We ran PET-MAD-S 1.6 (machine-learned potential) on CdZnSSe [R3m] (-4.5% uniaxial strain along [0001]) and found that its mean atomic volume is 23.6 Å3/atom. When NaAlAsH [P63mc] is calculated with HSE06 hybrid DFT, the theoretical minimum direct energy gap is 3.395 eV. When the calcium tin fluoride Ca3SnF2 [Cmcm, orthorhombic] (+0.8% biaxial strain in the (001) plane) is calculated with r2SCAN meta-GGA, the lowest optical phonon frequency at Γ (imaginary shown as negative) is 53.86 cm^-1, the ε_∞ (isotropic average) is 9.129 and the polarization-averaged long-wavelength refractive index is 3.021. We ran TPSSh on Mg2PRb2Sb [P4mm, tetragonal] and found that its theoretical E_g is 1.86 eV. When ordered Ba0.5Sr0.5 [Pm-3m, cubic] is calculated with SCAN, the mean atomic volume is 59.9 Å3/atom. When the copper oxide CuO [R3m, rhombohedral] is calculated with GGA-PBEsol, the mean atomic volume is 11.0 Å3/atom. As measured, CuO (C2/c) has a volume of 9.85 Å³/atom (diffraction). We ran GGA-PBEsol on the scandium iron oxide Sc3FeO [Pm-3m, cubic] and found that its enthalpy of formation is -1.19 eV per atom. We ran HSE06 hybrid DFT on Cl6GeNa2Sn [R3, rhombohedral] and found that its theoretical E_g is 4.64 eV. We ran EAM (force field) on Au3Cu [I4/mmm] (-2.4% biaxial strain in the (100) plane) (remark: without LO-TO splitting) and found that its ω_max(Γ) is 178 cm^-1. We ran HISS on the rhodium copper silicide Rh2CuSi2 [P4/mbm, tetragonal] and found that its mean atomic volume is 12.8 Å3/atom. We ran r2SCAN meta-GGA on intermetallic Cu3Ni3Sn2 [Fmmm, orthorhombic] (-3% biaxial strain in the (100) plane) and found that its mean atomic volume is 12.9 Å3/atom. When the thallium bismuth selenide TlBiSe2 [R3m, rhombohedral] is calculated with HSE06 hybrid DFT, the mean atomic volume is 30.5 Å3/atom. We ran HSE06 hybrid DFT on Fe6Al3VSi2 [Cmmm] (remark: without LO-TO splitting) and found that its ω_max(Γ) is 438 cm^-1. When Hf2S5TeW [P3m1, trigonal] is calculated with DFT-LDA, the mean atomic volume is 19.9 Å3/atom. When the vanadium boride VB2 [P63/mmc, hexagonal] is calculated with HSE06 hybrid DFT, the theoretical E_g is 0.00 eV. As measured, VB2 (P6/mmm) has a band gap of 0 eV (a metal, no gap). We ran HSE06 hybrid DFT on ordered In0.5Al0.5 [C2/m, monoclinic] (remark: doubtful: it relaxed to a cell whose proportions differ from the given one's by over 8%) and found that its mean atomic volume is 21.8 Å3/atom.